DFT results

crystal & space group & case & method & volume per atom [Å³ per atom] & measured \\
\hline
TiSiC2 & P6_3mc & -1.5% uniaxial strain along [0001] & LAK & 11.8 & - \\
Sr2ZrTiO6 & P4/mmm & - & rigid-ion Morse (force field) & 13.3 & - \\
trirutile cobalt tantalate & - & spins alternating (001) planes & DFT (r2SCAN) & 11.4 & CoTa2O6 (P42/mnm): volume = 11.43 Å³/atom (diffraction) \\
cubic germanium telluride & Fm-3m & - & WC & 25.9 & volume = 27.16 Å³/atom (diffraction) \\
Sn2CGe & P6_3mc & -1% biaxial strain in the (0001) plane & MACE-MPA-0 (machine-learned potential) & 22.0 & - \\
Nb6CP5 & P2/m & at 9 GPa & DFT (PBEsol) & 14.5 & - \\
hafnium nitride (HfN) & P6_3/mmc & +2.4% uniaxial strain along [0001] & DFT (PBE) & 11.9 & unstrained HfN (Fm-3m): volume = 11.53 Å³/atom (diffraction) \\
CuNi3In2 & P-6m2 & - & SevenNet-l3i5 (machine-learned potential) & 16.0 & - \\